DFT results

## tetragonal rutile SnO2
an independent-particle absorption spectrum (r²SCAN, shifted to HSE06's gap) results
calculated absorption onset offset E_onset − Eg: 0.78 eV
birefringence at a wavelength of 589 nm: 0.073
n(589 nm): 1.98
measured: size of the birefringence = 0.096 (cassiterite (tetragonal)), refractive index = 1.997 (tetragonal, 293 K)

## orthorhombic LaScO3, gap: HSE06, wavelength: 589, thickness: 500
an independent-particle absorption spectrum (r²SCAN, shifted to HSE06's gap) results
calculated absorption onset offset E_onset − Eg: 0.18 eV
n(589 nm): 2.08
birefringence at a wavelength of 589 nm: 0.037
measured: LaScO3 (Pnma): refractive index = 2.11 (film, ellipsometry at 400 nm)

## monoclinic InSbS4 in P2/m, monoclinic
an independent-particle absorption spectrum (r²SCAN+rVV10, shifted to HSE06's gap) results
calculated absorption onset offset E_onset − Eg: 0.48 eV
birefringence at a wavelength of 589 nm: 0.229
n(589 nm): 3.07

## tetragonal Mg2TeSe in P-4m2, tetragonal
an independent-particle absorption spectrum (r²SCAN+rVV10, shifted to HSE06's gap) results
calculated absorption onset offset E_onset − Eg: 0.21 eV
birefringence at a wavelength of 589 nm: 0.023
n(589 nm): 2.30

## triclinic AgCu6VMo5O24 in P1, triclinic, gap: HSE06, wavelength: 589, thickness: 30
an independent-particle absorption spectrum (r²SCAN+U, shifted to HSE06's gap) results
calculated absorption onset offset E_onset − Eg: 0.03 eV
n(589 nm): 2.26
birefringence at a wavelength of 589 nm: 0.158

## rhombohedral InSbTe3 in R3m, rhombohedral, gap: own, wavelength: 589, thickness: 500
r2SCAN meta-GGA results
calculated absorption onset offset E_onset − Eg: 0.73 eV
calculated Kane parameter Ep for the transition across the lowest direct bandgap: 1.18 eV
n(589 nm): 4.47
birefringence at a wavelength of 589 nm: 0.279

## α-SrSiO3 in C2/c, monoclinic, gap: HSE06, wavelength: 589, thickness: 500
an independent-particle absorption spectrum (r²SCAN, shifted to HSE06's gap) results
calculated absorption onset offset E_onset − Eg: 0.69 eV
n(589 nm): 1.62
birefringence at a wavelength of 589 nm: 0.027
measured: refractive index = 1.596 (at 656 nm, least principal value, immersion method)

## monoclinic Al2Se5 in C2/m, monoclinic
an independent-particle absorption spectrum (r²SCAN, shifted to HSE06's gap) results
calculated absorption onset offset E_onset − Eg: 0.48 eV
birefringence at a wavelength of 589 nm: 1.709
n(589 nm): 3.49

## monoclinic TeSe5 in C2, monoclinic
an independent-particle absorption spectrum (r²SCAN, shifted to HSE06's gap) results
calculated absorption onset offset E_onset − Eg: 0.05 eV
birefringence at a wavelength of 589 nm: 1.755
n(589 nm): 5.25

## tetragonal Ag2BeSiTe4 in I-42m, tetragonal, gap: HSE06, wavelength: 589, thickness: 500
an independent-particle absorption spectrum (r²SCAN, shifted to HSE06's gap) results
calculated absorption onset offset E_onset − Eg: 0.19 eV
n(589 nm): 3.09
birefringence at a wavelength of 589 nm: 0.570

## cubic Cd8Te7Se in F-43m, cubic
an independent-particle absorption spectrum (r²SCAN, shifted to HSE06's gap) results
calculated absorption onset offset E_onset − Eg: 0.03 eV

## tetragonal RbInTe2 in I4/mcm, tetragonal
an independent-particle absorption spectrum (r²SCAN, shifted to HSE06's gap) results
calculated absorption onset offset E_onset − Eg: 0.84 eV
birefringence at a wavelength of 589 nm: 0.358
n(589 nm): 2.89

## In4Se3 in Pnnm
an independent-particle absorption spectrum (r²SCAN, shifted to r²SCAN+rVV10's gap) results
calculated absorption onset offset E_onset − Eg: 0.10 eV

## scheelite-type SrMoO4 in I41/a, tetragonal
an independent-particle absorption spectrum (r²SCAN, shifted to HSE06's gap) results
calculated absorption onset offset E_onset − Eg: 0.26 eV
birefringence at a wavelength of 589 nm: 0.046
n(589 nm): 1.99
measured: refractive index = 1.94 (scheelite, single crystal)

## tetragonal Y2O2Te in I4/mmm, tetragonal
an independent-particle absorption spectrum (r²SCAN, shifted to HSE06's gap) results
calculated absorption onset offset E_onset − Eg: 1.40 eV
birefringence at a wavelength of 589 nm: 0.344
n(589 nm): 2.68

## CuP2 in P21/c
an independent-particle absorption spectrum (r²SCAN, shifted to HSE06's gap) results
calculated absorption onset offset E_onset − Eg: 0.43 eV
birefringence at a wavelength of 589 nm: 0.456
n(589 nm): 4.49

## tetragonal Ag2CdSiTe4 in I-42m, tetragonal
an independent-particle absorption spectrum (r²SCAN, shifted to HSE06's gap) results
calculated absorption onset offset E_onset − Eg: 0.09 eV
birefringence at a wavelength of 589 nm: 0.088
n(589 nm): 3.46

## wurtzite-derived ZnSiN2
an independent-particle absorption spectrum (r²SCAN, shifted to HSE06's gap) results
calculated absorption onset offset E_onset − Eg: 0.42 eV
birefringence at a wavelength of 589 nm: 0.033
n(589 nm): 2.14
measured: ZnSiN2 (Pna21): refractive index = 2.179 (film, at 676.4 nm, in the basal plane, TE min guided mode, assumed to be n_x)

## rhombohedral ZnGaAsS in R3m, rhombohedral, gap: own, wavelength: 589, thickness: 500
r2SCAN meta-GGA results
calculated absorption onset offset E_onset − Eg: 0.11 eV
calculated Kane parameter Ep for the transition across the lowest direct bandgap: 5.83 eV
n(589 nm): 3.00
birefringence at a wavelength of 589 nm: 0.195

## triclinic LaBN2 in P-1, triclinic, gap: HSE06, wavelength: 589, thickness: 500
an independent-particle absorption spectrum (r²SCAN, shifted to HSE06's gap) results
calculated absorption onset offset E_onset − Eg: 0.24 eV
n(589 nm): 2.51
birefringence at a wavelength of 589 nm: 0.179

## trigonal InGeTe3 in P-31m, trigonal
an independent-particle absorption spectrum (r²SCAN, shifted to HSE06's gap) results
calculated absorption onset offset E_onset − Eg: 0.81 eV
birefringence at a wavelength of 589 nm: 1.179
n(589 nm): 4.48

## Al2Te5 in C2/m
an independent-particle absorption spectrum (r²SCAN, shifted to HSE06's gap) results
calculated absorption onset offset E_onset − Eg: 0.49 eV
birefringence at a wavelength of 589 nm: 4.023
n(589 nm): 5.34

## cubic In3VO6 in Ia-3, cubic, gap: own, wavelength: 589, thickness: 30
r²SCAN+U results
calculated absorption onset offset E_onset − Eg: 1.50 eV
calculated Kane parameter Ep for the transition across the lowest direct bandgap: 0.00 eV
n(589 nm): 2.24
birefringence at a wavelength of 589 nm: 0.000

## trigonal Ca2VO3 in P-3m1, trigonal, gap: own, wavelength: 413, thickness: 200
r²SCAN+U results
calculated absorption onset offset E_onset − Eg: 0.41 eV
calculated Kane parameter Ep for the transition across the lowest direct bandgap: 0.03 eV
n(413 nm): 2.65
birefringence at a wavelength of 413 nm: 0.569

## trigonal InSiS3 in P-31m, trigonal
an independent-particle absorption spectrum (r²SCAN+rVV10, shifted to HSE06's gap) results
calculated absorption onset offset E_onset − Eg: 0.82 eV
birefringence at a wavelength of 589 nm: 0.245
n(589 nm): 2.72

## cubic ZnMnFe4O8 in F-43m, cubic, gap: HSE06, wavelength: 589, thickness: 500
an independent-particle absorption spectrum (r²SCAN+U, shifted to HSE06's gap) results
calculated absorption onset offset E_onset − Eg: 0.43 eV
n(589 nm): 2.44
birefringence at a wavelength of 589 nm: 0.000

## trigonal ScAl2CON in P3m1, trigonal
an independent-particle absorption spectrum (r²SCAN, shifted to HSE06's gap) results
calculated absorption onset offset E_onset − Eg: 0.71 eV
birefringence at a wavelength of 589 nm: 0.139
n(589 nm): 2.40

## triclinic BaGa2GeSe6 in P1, triclinic
an independent-particle absorption spectrum (r²SCAN, shifted to HSE06's gap) results
calculated absorption onset offset E_onset − Eg: 0.09 eV
birefringence at a wavelength of 589 nm: 0.109
n(589 nm): 2.73

## tetragonal Cu2MgSnTe4 in I-42m, tetragonal
an independent-particle absorption spectrum (r²SCAN+rVV10, shifted to HSE06's gap) results
calculated absorption onset offset E_onset − Eg: 0.03 eV
birefringence at a wavelength of 589 nm: 0.298
n(589 nm): 2.87

## hexagonal NaGeN in P63mc, hexagonal, gap: own, wavelength: 589, thickness: 500
r²SCAN+rVV10 results
calculated absorption onset offset E_onset − Eg: 0.40 eV
calculated Kane parameter Ep for the transition across the lowest direct bandgap: 3.59 eV
n(589 nm): 2.84
birefringence at a wavelength of 589 nm: 0.331

## orthorhombic AgPtPS2 in Cmc21, orthorhombic
an independent-particle absorption spectrum (r²SCAN, shifted to HSE06's gap) results
calculated absorption onset offset E_onset − Eg: 0.45 eV
birefringence at a wavelength of 589 nm: 0.727
n(589 nm): 3.94

## orthorhombic BaYCuS3 in Cmcm, orthorhombic, gap: HSE06, wavelength: 589, thickness: 500
an independent-particle absorption spectrum (r²SCAN, shifted to HSE06's gap) results
calculated absorption onset offset E_onset − Eg: 0.64 eV
n(589 nm): 2.54
birefringence at a wavelength of 589 nm: 0.085